DFT results

Q: What does r2SCAN+SOC give for a neutral Nb-site vacancy in 211 MAX phase Nb₂CAl (32-atom supercell, referenced to the pure elements) (remark: doubtful: it includes the strain energy of another functional's geometry)?
A: The ΔEf is 4.1 eV.

Task: estimate the GGA-PBEsol result for neutral interstitial Cl in tetragonal AuCsCl₃ perovskite (#139) (supercell size: 30 atoms).
Answer: calculated E_LUMO − E_HOMO 0.000 eV

Q: What does r²SCAN give for a thin (100)-oriented layer of VO₂ (~9 Å thick, outermost O replaced by Se)?
A: The average DOS within approximately ±0.2 eV of the Fermi level is 0.303 states/eV per atom, the spin polarization near the Fermi level is 84.15 % and the maximum site-projected spin moment is 1.210 Bohr magnetons.

Q: What does GGA-PBEsol give for B at the C position in Si₂CGe (#115) (1 of 8 replaced)?
A: The lattice constant a is 3.414 Å, the unit-cell parameter c is 5.161 Å, the mean dopant–neighbour distance over the 4 closest atoms is 2.039 Å and the relative change in mean atomic volume is 0.984 %.

Q: What does r²SCAN give for N at the C position (site 2 of 6) in TiSiC₂ (#156) (1 of 24 replaced)?
A: The lattice constant a is 3.184 Å, the unit-cell parameter c is 15.93 Å, the mean dopant–neighbour distance over the 4 closest atoms is 1.970 Å and the relative change in mean atomic volume is -0.349 %.

Task: estimate the LDA result for a 2D sheet of PAsO₄ (#62) (1 ML).
Answer: calculated band gap Eg 4.3 eV

Task: estimate the HSE result for a 2D sheet of InTe (#194) (1 ML).
Answer: calculated direct gap Eg,dir 2.389 eV
As measured, InTe (P63/mmc) has a band gap of 1.8 eV (film, 2 layers, scanning tunnelling spectroscopy).

Task: estimate the r²SCAN result for the (110) face of galena (PbS) (film thickness 10.6 Å) (remark: doubtful: it includes the strain energy of another functional's geometry).
Answer: surface formation energy 0.6 J m-2

Task: estimate the GGA-PBEsol result for a neutral Ti-site vacancy in Ti₂HfN₃ (#139) (supercell size: 30 atoms).
Answer: average DOS within approximately ±0.4 eV of the Fermi level 0.287 states/eV per atom

Task: estimate the GGA-PBEsol result for the (010) face of monoclinic ZrO₂ (film thickness 5.2 Å).
Answer: surface formation energy 2.4 J m-2
In the lab, ZrO2 (monoclinic, P21/c) shows a mean surface energy of 1.9 J/m² (surface enthalpy, derived from calorimetric data).

Q: What does TPSS give for chalcopyrite AgGaSe2 (I-42d) (remark: doubtful: it includes the strain energy of another functional's geometry)?
A: The formation energy from the elements is -0.4 eV per atom.
Measurements on it find a formation enthalpy of -239.4 kJ/mol (298 K, EMF).

Task: estimate the GGA-PBE result for GaAlIn2O6 (Cm).
Answer: average volume per atom 12 Å³/atom